Simulation summary

TaNb$_{2}$ (space group Cmcm) by DFT (PBEsol) → DOS near E$_{F}$ (about ±0.2 eV) 1.465 states/eV per atom
VMo$_{3}$N$_{4}$ (space group P$\bar{6}$m2), [0001], [1$\bar{1}$00] shear strain component = +1.2% by HISS → DOS near E$_{F}$ (about ±0.2 eV) 0.266 states/eV per atom
Ta$_{2}$Nb$_{3}$W (space group R$\bar{3}$m) by DFT (r2SCAN) → DOS near E$_{F}$ (about ±0.2 eV) 0.346 states/eV per atom
LiAgPtSn (space group F-43m) by DFT (PBEsol) → DOS near E$_{F}$ (about ±0.2 eV) 0.312 states/eV per atom, average Fermi velocity 10.38 10⁵ m/s, polycrystalline shear modulus in the Voigt-Reuss-Hill approximation 19.71 GPa, VRH-averaged elastic modulus E 55.95 GPa, elastic stiffness constant C$_{11}$ 117.2 GPa, elastic stiffness constant C$_{12}$ 114.6 GPa
Ir$_{4}$N (space group Pm$\bar{3}$m) by DFT (r2SCAN) → DOS near E$_{F}$ (about ±0.2 eV) 1.368 states/eV per atom
B2 ZnY (space group Pm$\bar{3}$m) by DFT (r2SCAN) → DOS near E$_{F}$ (about ±0.2 eV) 0.932 states/eV per atom, average Fermi velocity 3.625 10⁵ m/s
NbVCu8 (space group Cmmm) by hybrid DFT (HSE06) → DOS near E$_{F}$ (about ±0.2 eV) 0.456 states/eV per atom
Nb$_{2}$Ni (space group Fmmm) by AM05 → DOS near E$_{F}$ (about ±0.2 eV) 0.814 states/eV per atom, average Fermi velocity 4.539 10⁵ m/s
NbZnI$_{4}$ (space group C2/m) by rVV10 → DOS near E$_{F}$ (about ±0.2 eV) 0.740 states/eV per atom, polycrystalline shear modulus in the Voigt-Reuss-Hill approximation 12.63 GPa, VRH-averaged elastic modulus E 31.90 GPa, isotropic Poisson ratio (VRH) 0.263
WAlO$_{4}$ (space group Cmmm), uniaxial strain ε = -1.5% along [001] by rMS-RPBEl → DOS near E$_{F}$ (about ±0.2 eV) 0.199 states/eV per atom, strain-induced change in total energy 2.893 meV per atom, uniaxial stress (+ tensile, − compressive) -5.854 GPa
Y3AgGa2 (space group P4/mmm), on the lattice of Sc3AgGa2 by DFT (r2SCAN) → DOS near E$_{F}$ (about ±0.2 eV) 0.605 states/eV per atom
InGaPSb (space group R3m) by DFT-LDA → DOS near E$_{F}$ (about ±0.2 eV) 0.143 states/eV per atom
LaMnSi (space group P4/nmm) by rSCAN → DOS near E$_{F}$ (about ±0.2 eV) 0.547 states/eV per atom, spin polarisation in the vicinity of the Fermi level -75.22 %, largest local spin magnetic moment μ$_{spin}$ 2.448 Bohr magnetons; vs expt.: ordered moment = 3.27 μB (powder, for Mn, 1.4 K, neutron diffraction)
ThSi2-type BaGe2 (space group I41/amd) by r²SCAN-L → DOS near E$_{F}$ (about ±0.2 eV) 0.385 states/eV per atom
Ti2FeIr2NiAl2 (space group P-4m2) by r²SCAN-L → DOS near E$_{F}$ (about ±0.2 eV) 0.473 states/eV per atom
Nb$_{2}$Cu (space group P2$_{1}$/m) by r²SCAN+SOC → DOS near E$_{F}$ (about ±0.2 eV) 0.787 states/eV per atom
Nb$_{2}$WVC$_{4}$ (space group P3m1) by DFT (r2SCAN) → DOS near E$_{F}$ (about ±0.2 eV) 0.705 states/eV per atom
V6WPt (space group I4/mmm) by DFT-LDA → DOS near E$_{F}$ (about ±0.2 eV) 0.745 states/eV per atom
Sn$_{6}$PbSi$_{3}$ (space group R3m) by OFR2 → DOS near E$_{F}$ (about ±0.2 eV) 0.152 states/eV per atom
HfAlS (space group P4/nmm), on the lattice of HfGaS by hybrid DFT (HSE06) → DOS near E$_{F}$ (about ±0.2 eV) 0.202 states/eV per atom
TiNbSi$_{2}$ (space group Pmc2$_{1}$) by TPSS → DOS near E$_{F}$ (about ±0.2 eV) 0.554 states/eV per atom
PtPd$_{2}$In (space group P4/mmm) by hybrid DFT (HSE06) → DOS near E$_{F}$ (about ±0.2 eV) 0.441 states/eV per atom, average Fermi velocity 6.166 10⁵ m/s
Co$_{2}$TaAl$_{3}$ (space group Cmmm) by HISS → DOS near E$_{F}$ (about ±0.2 eV) 0.415 states/eV per atom
TiTaGaC (space group P-3m1), -3% biaxial strain in the (0001) plane by hybrid DFT (HSE06) → DOS near E$_{F}$ (about ±0.2 eV) 0.202 states/eV per atom, strain-induced change in total energy 34.54 meV per atom, average of the two in-plane principal stresses (tension taken as positive) -14.13 GPa